According to PET-OMAD-S (machine-learned potential), Cu (Fm-3m) has an average volume per atom of 11.3 Å3/atom. In experiments on it, the volume is 11.79 Å³/atom (293 K, diffraction). At the DFT (PBEsol) level, SrAl₂HfO₆ (R32, #155) shows a conduction-band effective mass of 0.64 m_e. According to revPBE, zinc-blende GaBi (F-43m) (-3% biaxial strain in the (110) plane) (remark: without LO-TO splitting) has a highest optical phonon frequency at Γ of 179 1/cm. According to PBE0@PBE, GaAl5P6 (Cm) (+3% biaxial strain in the (100) plane) has a computed E_gap of 2.55 eV. At the DFT (r2SCAN) level, VTaC2 (P-6m2) shows an average volume per atom of 10.1 Å3/atom. At the DFT (PBE) level, wurtzite cadmium sulfide (P6₃mc, #186) shows a computed E_g (direct) of 1.106 eV. Measurements on it find a band gap of 2.4 eV (295 K). According to DFT (PBEsol), TiIr3O8 (C2/m) has an average volume per atom of 10.6 Å3/atom. According to HSE06@PBE, Ga₃P₂As (Imm2, #44) (-1.2% uniaxial strain along [001]) has a computed E_gap of 1.87 eV. According to SevenNet-0 (machine-learned potential), BaAlGaO₃H₂ (P6̄2c, #190) has a lowest q = 0 optical phonon frequency ν_opt (minus sign if imaginary) of -301.2 1/cm. According to rev-vdW-DF2, Ge4SSe2Te (Pm) (+3.6% uniaxial strain along [100], other dimensions held) (remark: doubtful) has a conduction-band effective mass of 0.23 m_e. According to DFT (r2SCAN), InAlGa2O6 (Cm) (+2.4% uniaxial strain along [100]) has an a of 11.71 Å, a unit-cell parameter b of 3.047 Å, a cell parameter along the c axis of 6.276 Å, a ρ_calc of 5.823 g/cm³, a nearest-neighbor distance averaged over all atoms of 1.888 Å and a minimum first-shell distance around In of 2.004 Å. According to DFT (r2SCAN), SnSiGe2 (P3m1) (+2.4% uniaxial strain along [11-20]) (remark: without LO-TO splitting) has a highest optical phonon frequency at Γ of 381 1/cm. At the AM05 level, NiSi₂ (nickel disilicide) (Fm3̄m, #225) shows a formation energy per atom of -0.48 eV per atom. As measured, NiSi2 (Fm-3m) has a formation enthalpy of -86.5 kJ/mol (298 K). At the DFT (PBE) level, HfGeSi₂O₈ (Pmmm, #47) shows a conduction-band effective mass of 0.45 m_e. According to mBJ, CsAgF₂ (R3̄m, #166) has a computed E_g (direct) of 4.065 eV. According to PET-OMat-S (machine-learned potential), Co₄TiZrSi₄ (C2/m, #12) has a compression modulus of 173 GPa. According to DFT (PBE), Ca₂MgMoO₆ (I4/m, #87) has a static dielectric constant ε_0 of 44.0. At the GFN1-xTB (tight binding) level, GaAl4P5 (Cm) (+2% biaxial strain in the (001) plane) shows an average volume per atom of 22.1 Å3/atom. According to GFN1-xTB (tight binding), SbGa4As5 (I-4) (remark: without LO-TO splitting) has a highest optical phonon frequency at Γ of 217 1/cm. At the SevenNet-l3i5 (machine-learned potential) level, KLaNbRuO₆ (F4̄3m, #216) (-3% uniaxial strain along [111]) shows a strain energy per atom of 3.263 meV/atom and a tension-positive uniaxial stress of -4.588 GPa. At the WC level, MgHf₂O₅ (Cmcm, #63) (remark: doubtful: it includes the strain energy of another functional's geometry) shows a formation energy per atom of -3.32 eV per atom. According to MACE-MPA-0+D3(BJ) (machine-learned potential), GaAl₂As₂Sb (Imm2, #44) (remark: without LO-TO splitting) has a highest optical phonon frequency at Γ of 340 1/cm. At the DFT (PBE) level, ZnMn2Si2 (Pmma) shows a magnetic moment per atom of 0.00 Bohr magnetons per atom. According to rVV10, hexagonal boron nitride has an a of 2.516 Å, a ρ_calc of 2.266 g/cm³ and a nearest-neighbor distance averaged over all atoms of 1.452 Å. When it is measured, a = 2.5, c = 6.7 Å (hexagonal) and the density is 2.18 g/cm³ (hexagonal (h-BN)). At the PET-OMat-S (machine-learned potential) level, V2S5 (Cmmm) (started as P2/m) shows an energy per atom referenced to the Cmmm structure of 0.00 meV/atom. According to DFT (r2SCAN), LaNi₂SnGe (I4mm, #107) (remark: doubtful: it includes the strain energy of another functional's geometry) has a formation energy per atom of -0.62 eV per atom. At the DFT (PBEsol) level, AgCu₄NiSn₂ (Pm, #6) (+1.6% biaxial strain in the (010) plane) shows a D(E) averaged from about 0.2 eV below to about 0.2 eV above E_F of 0.344 states/eV per atom, a strain energy per atom of 3.151 meV/atom and an average in-plane normal stress (+ tensile, − compressive) of 2.378 GPa. At the SevenNet-l3i5+D3(BJ) (machine-learned potential) level, HfTiS₄ (P3̄m1, #164) shows a compression modulus of 44 GPa. According to r2SCAN+rVV10, ZrCo₆Ge₆ (P6/mmm, #191) (+1% biaxial strain in the (0001) plane) has a D(E) averaged from about 0.4 eV below to about 0.4 eV above E_F of 0.585 states/eV per atom, a strain energy per atom of 2.705 meV/atom and an average in-plane normal stress (+ tensile, − compressive) of 3.357 GPa. At the DFT (PBE) level, Ag6SnSb (Pmm2) (+1% biaxial strain in the (001) plane) shows a D(E) averaged from about 0.2 eV below to about 0.2 eV above E_F of 0.256 states/eV per atom and an average in-plane normal stress (+ tensile, − compressive) of 0.910 GPa. At the DFT (PBE) level, a sheet of WMoTe4 shows an electron affinity (EA) of 3.72 eV. According to PBE+D4, cubic potassium cadmium fluoride (Pm3̄m, #221) has a lowest q = 0 optical phonon frequency ν_opt (minus sign if imaginary) of -29.82 1/cm, an orientationally averaged electronic relative permittivity ε_r,∞ of 2.292, an orientationally averaged refractive index in the long-wavelength limit of 1.514 and a birefringence Δn (n_e − n_o) of 0.000. When KCdF3 (Pnma) is measured, the refractive index is 1.46 (at 589 nm).